Computed values

Measurements on Sr3(BO3)P (P63/mmc) find a volume of 19.02 Å³/atom (diffraction). r²SCAN gives Sr3(BO3)P in P63/mmc a volume of 19 Å³/atom. r2SCAN+rVV10 predicts that a random mixed crystal of Ba0.5Sr0.5S3 in P-421m has a volume of 23 Å³/atom. r2SCAN+U predicts that a random mixed crystal of Zn0.75Mn0.25V2O4 in I41/a has a volume of 11 Å³/atom. r²SCAN gives a random mixed crystal of RuSi0.233Zr0.767 in Pm-3m a volume of 16 Å³/atom. r²SCAN predicts that a random mixed crystal of MoWB in I4/mcm (remark: The cell didn't keep the structure that is given, since the atoms of one kind of site moved 0.17 Å together, so its values are those of a distorted form) has a volume of 12 Å³/atom. r2SCAN+rVV10 predicts that Rb3TlO2 in Pmmn has a volume of 27 Å³/atom. r²SCAN gives a random alloy of CuIn0.5Rh0.5O2 in R-3m a volume of 13 Å³/atom. r²SCAN gives a random alloy of La0.25Bi0.75VO4 in I41/amd a volume of 15 Å³/atom. r2SCAN+rVV10 predicts that a random mixed crystal of Cu2GeTe0.733Se2.267 in Imm2 has a volume of 22 Å³/atom. Measurements on Zn4(P2S6)3 (C2/m) find a volume of 22.62 Å³/atom (diffraction). r2SCAN+rVV10 gives Zn4(P2S6)3 in C2/m a volume of 22 Å³/atom. Experimentally, CePdTl (P-62m) has a volume of 23.44 Å³/atom (diffraction). r²SCAN predicts that CePdTl in P-62m has a volume of 24 Å³/atom. In experiments on BaSnSi3O9 (P-6c2), the volume is 13.77 Å³/atom (diffraction). r²SCAN gives pabstite (BaSnSi3O9) a volume of 14 Å³/atom. r²SCAN gives Sm2OS2 in P21/c a volume of 21 Å³/atom. r²SCAN predicts that a random alloy of Zr6Fe0.25Pt0.75Sb2 in P-62m has a volume of 22 Å³/atom. r2SCAN+rVV10 predicts that KPbAsF6 in P3 has a volume of 15 Å³/atom. When TeO2 (P212121) is measured, the volume is 15.23 Å³/atom (diffraction). r²SCAN gives gamma-TeO2 in P212121 a volume of 16 Å³/atom.